We ran a learned potential, Reuss's bound at 300 K, on a structure that the potential relaxed and DFT didn't on tetragonal CuGa$_2$AsS$_2$ (space group I$\bar{4}$m2) and found that its Reuss-averaged bulk modulus B$_R$ at 300 K (ML potential) is 78.8 GPa. When Ag2CdBr4 (space group Cmmm) is calculated with r2SCAN+rVV10, the shear modulus of elasticity is 11 GPa and the elastic modulus (E) is 31 GPa. When rhombohedral CaLa$_2$GeO$_6$ (space group R$\bar{3}$) is calculated with HSE06, the theoretical bandgap energy is 6.28 eV. When rhombohedral thorium carbide Th$_2$C (space group R$\bar{3}$m) is calculated with r2SCAN, the mean atomic volume is 24.9 Å3/atom. When Ti3Si2 (space group P4/mbm) is calculated with r2SCAN+DMFT at 600 K with a fixed double counting, paramagnetic, the band gap of the paramagnetic state from DMFT is 0.0 eV, the m*/m$_{band}$ (DMFT) is 1.20, the largest unscreened (instantaneous) local moment along one axis within DMFT is 1.63 μB and the DMFT long-time local moment along one axis in the paramagnetic state, maximum over sites is 0.20 μB. We ran r2SCAN+rVV10 on monoclinic Si(PO$_4$)(OH) (space group P2$_1$/c) and found that its heat of formation is -2.38 eV per atom. We ran r2SCAN on orthorhombic intermetallic Rh$_3$AuZn$_4$ (space group Pmmm) and found that its bulk modulus B$_0$ is 181 GPa. In experiments on Cu2SiS3 (Cc), the band gap is 2.56 eV (powder). We ran HSE06 on monoclinic Cu2SiS3 (space group Cc) and found that its theoretical bandgap energy is 2.46 eV. When tetragonal BaMgPF (space group P4/nmm) is calculated with a photovoltaic cell's simulation (drift-diffusion, with HSE06's gap and AMSET on r2SCAN's bands), the PCE under a 638 nm laser is 0.00 %. When Na3Au3Sb2 (space group R-3m) is calculated with HSE06, the theoretical bandgap energy is 0.00 eV. As measured, CuAlSe2 (I-42d) has a band gap of 2.74 eV (single crystal, 77 K, photoreflectance A exciton). We ran HSE06 on chalcopyrite CuAlSe2 (space group I-42d) and found that its theoretical E$_g$^dir is 2.28 eV. When orthorhombic tantalum gallium silicide Ta$_3$GaSi (space group Cmmm) is calculated with r2SCAN, the bulk modulus B$_0$ is 212 GPa. We ran r2SCAN on orthorhombic intermetallic Zr$_2$Ni$_3$Ga$_5$ (space group Cmc2$_1$) and found that its theoretical bandgap energy is 0.00 eV. We ran HSE06 on monoclinic Cu$_2$HgSiSe$_2$S$_2$ (space group C2) and found that its theoretical bandgap energy is 1.23 eV. When hexagonal potassium sodium arsenide K$_2$NaAs (space group P6$_3$/mmc) is calculated with r2SCAN, the net spin moment is 0.00 μ_B/atom. We ran r2SCAN on YFe8Ga4 (space group I4/mmm) and found that its largest local moment is 2.90 μB, its J$_s$ is 1.24 T, its magnitude of the spin polarization at the Fermi level is 10 % and its min(E$_{non}$-FM) − E$_{FM}$ is 108 meV per magnetic atom.